Simulation summary

compound; symmetry; case; theory; remark; result; observed
hexagonal FeTe; P63/mmc; uniaxial strain ε = -1% along [0001]; MACE-MPA-0 (machine-learned potential); -; "total energy per atom referenced to zero strain 0.634 meV/atom; uniaxial stress (tension positive) -1.111 GPa"; -
PbSn4S5; I4/mmm; uniaxial strain ε = -2% along [110]; MACE-MPA-0 (machine-learned potential); -; average volume per atom 25 Å^3/atom; -
MgCdZn2Se4; Pm; +1.6% biaxial strain in the (001) plane; PET-MAD-S 1.6+D3(BJ) (machine-learned potential); -; "total energy per atom referenced to zero strain 3.521 meV/atom; average in-plane stress (tensile positive) 1.441 GPa"; -
Sc3BTl; Pm-3m; -; PBEsol; -; formation energy -0.4 eV atom⁻¹; -
LaPt2B; P6222; -; PET-OMAD-S (machine-learned potential); -; average volume per atom 17 Å^3/atom; volume = 17.38 Å³/atom (diffraction)
LaNi2B2C; I4/mmm; -; SevenNet-l3i5 (machine-learned potential); -; average volume per atom 12 Å^3/atom; -
AlB2-type HfB2; -; -; r2SCAN; doubtful; bulk modulus K 262 GPa; bulk modulus = 282 GPa (powder, radial X-ray diffraction under pressure)
Sn2PtS4Se2; -; sheet, +0.8% biaxial strain in its plane; r2SCAN; -; electron affinity χ 4.9 eV; -
NaLaZr2O6; Imm2; -; SevenNet-0 (machine-learned potential); -; lowest ω_opt(Γ) (< 0 if imaginary) -41.23 cm^-1; -
Al2O3; R-3; uniaxial strain ε = +1% along [0001]; HSE06; -; calculated direct band gap 7.711 eV; unstrained Al2O3 (sapphire, R-3c): band gap = 8.86 eV (perpendicular orientation)
hexagonal-diamond Ge; P63/mmc; -1.6% equibiaxial strain in (10-10); PBEsol; "doubtful: the k-mesh, or the interpolation on it, may be too coarse; without LO-TO splitting"; top zone-centre optical mode 295 cm^-1; unstrained Ge (4-layer polytype, P63/mmc): highest zone-centre phonon = 299 cm⁻¹ (powder, Raman)
Cu2MgHfSe4; P-3m1; -; PBEsol; -; electronic density of states near the Fermi level (within about 0.2 eV) 0.452 states/eV per atom; -